| Crystal | Symmetry | Functional | Volume per atom [Å3/atom] | measured |
|---|---|---|---|---|
| hexagonal BaAl₁₂O₁₉ | No. 186 | r2SCAN | 9.4 | - |
| monoclinic zirconium molybdate (ZrMo₂O₈) | No. 12 | optB86b-vdW | 14.8 | ZrMo2O8 (C2/c): volume = 13.00 Å³/atom (diffraction) |